DFT results

According to SG4, Rh2Cu3 (R-3m) has a volume of 12 Å3/atom.

In experiments on unstrained BaTiO3 (R3m), the volume is 12.84 Å³/atom (diffraction). At the PBEsol level, rhombohedral BaTiO3 (under biaxial strain of +3% in the (10-10) plane) shows a volume of 13 Å3/atom.

According to r2SCAN+SOC, InGaS2Se (Cm) (+2.25% biaxial strain in the (001) plane) has a volume of 26 Å3/atom.

At the PBEsol level, La2IrCuC (P4/mmm) shows a volume of 21 Å3/atom.

At the r2SCAN level, ZrNi4Ag (F-43m) (-1.2% biaxial strain in the (001) plane) shows a ρ of 9.377 g cm⁻³, an average nearest-neighbor distance ⟨dNN⟩ of 2.497 angstrom, a minimum first-shell coordination distance d_min of Ni of 2.355 angstrom, a distance from Ni to its farthest first-shell neighbor of 2.407 angstrom and a strain component in the direction normal to (001) of 1.139 %.

According to r2SCAN, MgZn4STe4 (I-4) has a lowest zone-centre optic mode frequency (negative when imaginary) of 64.77 1/cm.

At the r2SCAN+SOC level, V2In (I4/mmm) shows a volume of 16 Å3/atom.

According to MGGAC, Hg2Zn3Se2Te3 (R3m) has an electron effective mass m* of 0.11 mₑ.

According to PBEsol, LuAlWO6 (P312) (on the lattice of LaAlWO6) has a lowest zone-centre optic mode frequency (negative when imaginary) of -27.37 1/cm, a mean high-frequency relative permittivity of 4.557, a mean long-wavelength refractive index of 2.135 and a birefringence n∥ − n⊥ relative to the optic axis of -0.082.

At the PET-MAD-S 1.6 (machine-learned potential) level, RuGe2 (C2/m) shows a B0 of 137 GPa.

According to PBEsol, YRh2NiB (P4/mmm) has a theoretical energy band gap of 0.0 eV.

At the r2SCAN+D4 level, NaMg2AlS4 (I-42m) shows a theoretical energy band gap of 4.1 eV.

At the HSE12s level, Y6SbAs3Se2 (C2) shows an average DOS within approximately ±0.4 eV of the Fermi level of 0.255 states/eV per atom and an excess enthalpy over a mechanical mixture of Immm Y3Sb2Se and Immm Y3As2Se of 11.25 meV per atom.

At the PBEsol level, Cs2Au2ZnHgTe4 (C222) shows a volume of 35 Å3/atom.

According to PBEsol, MgCu2GeTe4 (I-42m) (+1.5% biaxial strain in the (001) plane) has an E_strain of 2.220 meV per atom and a direction-averaged in-plane stress σip (positive for tension) of 0.838 GPa.

According to PBEsol, Mo3Rh2Ni (P-6m2) (remark: without LO-TO splitting) has a maximum zone-center phonon frequency (no LO-TO splitting) of 246 1/cm.